Computed values

Compound & Space group & Case & Functional & Result & experiment \\
\hline
AlBaGeF & #129 & - & r²SCAN+rVV10 & visible light transmittance of a film 10 nm thick 55 %; Q$_{LSP}$ (−ε′/ε″) at 633 nm 0.00; optical reflectance for 633 nm light 31 %; variation of reflectance R with polarisation at 633 nm 5 points; ⟨ε$_{2}$^inter⟩ (λ = 800–2500 nm) 2.1; volume-normalized absorption cross-section of a small spherical particle in water, averaged over λ = 700–1350 nm 1.35 μm² per μm³ & - \\
Cs4FeGa3S8 & P1 & - & Boltzmann equation in r²SCAN & r2SCAN BTE coherent share of κ$_{lat}$ at 300 K 10.00 %; mean relative phonon linewidth at 300 K (BTE, r2SCAN) 4.50 % & - \\
TiZr$_{2}$O$_{6}$ & #136 & - & DFT (r2SCAN) & shear modulus 104 GPa; modulus of elasticity in tension 270 GPa & - \\
Nb$_{2}$O$_{14}$S$_{3}$ & #33 & - & r²SCAN+rVV10 & formation enthalpy -1.9 eV/atom & - \\
BeZnTe$_{2}$ & #122 & temperature: 300 & r²SCAN+rVV10 & lattice thermal conductivity along the most conductive direction at 300 K (BTE, r2SCAN) 17.23 W/mK; κ$_{L}$ (avg., isotopically pure, 300 K, r2SCAN-BTE) 17.80 W/mK; four-phonon scattering rate of heat-carrying phonons normalized to their total rate at 300 K (Boltzmann equation, r2SCAN functional) 9.4 %; Λ at κ$_{cum}$/κ$_{L}$ = 0.5 (r2SCAN phonon BTE, 300 K) 204.5 nm; aa component of the lattice thermal conductivity tensor at 300 K (BTE with r2SCAN force constants) 17.23 W/mK; BTE-calculated b-direction phonon thermal conductivity κ$_{ph}$ at 300 K in r2SCAN 17.23 W/mK & - \\
VGa$_{2}$O$_{4}$ & #91 & gap: HSE06, wavelength: 193, period: 100, width: 30, height: 150 & r²SCAN+U with the gap of HSE06, with independent particles & thin-film refractive index (n) at λ = 193 nm 2.09; Im(ñ) of the film at 193 nm 0.31 & - \\
(103)-oriented Zn$_{3}$BeNi$_{4}$ surface & #123 & NSP calculation & DFT (r2SCAN) & surface formation energy 1.9 J/m² & - \\
Ti$_{3}$GeO$_{8}$ & #65 & - & r²SCANh & cell volume per atom 10 Å^3/atom & - \\
FeTiSbO6 & P42nm & - & r²SCAN+U+rVV10 & magnetic moment 0.0 μB per atom & - \\
Sr$_{5}$Si$_{2}$N$_{6}$ & #15 & - & DFT (r2SCAN) & largest principal value of the lattice thermal conductivity tensor at 300 K calculated with the r²SCAN functional 1.94 W/mK & - \\
Be$_{3}$CdTe$_{4}$ & #215 & - & DFT (r2SCAN) & magnetic moment 0.0 μB per atom & - \\
wolframite indium tantalate & #13 & - & DFT (r2SCAN) & aa component of the lattice thermal conductivity tensor at 300 K (BTE with r2SCAN force constants) 12.71 W/mK; BTE-calculated b-direction phonon thermal conductivity κ$_{ph}$ at 300 K in r2SCAN 9.54 W/mK; κ$_{L}$,c(300 K) from DFT (r2SCAN) + phonon BTE 15.99 W/mK; Λ at κ$_{cum}$/κ$_{L}$ = 0.5 (r2SCAN phonon BTE, 300 K) 48.9 nm; κ$_{L}$ (avg., isotopically pure, 300 K, r2SCAN-BTE) 12.76 W/mK; four-phonon scattering rate of heat-carrying phonons normalized to their total rate at 300 K (Boltzmann equation, r2SCAN functional) 4.0 % & - \\
CoSr$_{2}$O$_{3}$ & #71 & - & r²SCAN+rVV10 & density 5.50 g/cm³; formation energy with respect to competing phases 3 meV atom⁻¹; cohesive energy 5.33 eV/atom & - \\
CdGe$_{2}$As$_{2}$ & #166 & - & r²SCAN+rVV10 & formation enthalpy 0.0 eV/atom & - \\
Cd$_{2}$SiTe$_{4}$ & #82 & - & vdW-DF3-opt2 & formation enthalpy -0.2 eV/atom & - \\
Sc$_{2}$GeTe$_{4}$ & #166 & - & r²SCAN with the gap of HSE06, with independent particles & largest principal refractive index in the long-wavelength limit 3.78; Wemple–DiDomenico oscillator energy 2.9 eV & - \\
CdP$_{2}$ (cadmium diphosphide) & #33 & - & DFT (r2SCAN) & cell volume per atom 23 Å^3/atom & volume 23.07 Å³/atom (diffraction) \\
HfBa$_{2}$O$_{4}$ & #139 & - & DFT (r2SCAN) & cell volume per atom 17 Å^3/atom & - \\
(102)-oriented ZnCo$_{2}$Si surface & #123 & - & DFT (r2SCAN) & WF 4.8 eV & - \\
clinopyroxene magnesium metagermanate & #15 & - & strained cells' levels (r²SCAN, without spin-orbit coupling) & deformation potential Ξ of the conduction band 3.4 eV & - \\
InWTi$_{2}$ & #123 & - & DFT (r2SCAN) & shear modulus 71 GPa; modulus of elasticity in tension 183 GPa & - \\
Al$_{2}$Zn$_{3}$Te$_{6}$ & #146 & - & hybrid DFT (HSE06) & calculated minimum direct band gap 2.53 eV & - \\
Fe$_{4}$MnZnO$_{8}$ & #216 & - & r²SCAN+U with the gap of HSE06, with independent particles & Im(ñ) of the film at 248 nm 0.82; thin-film refractive index (n) at λ = 248 nm 2.13 & - \\
LiY2Sn6 & Cmmm & - & DFT (r2SCAN) & formation enthalpy -0.5 eV/atom & - \\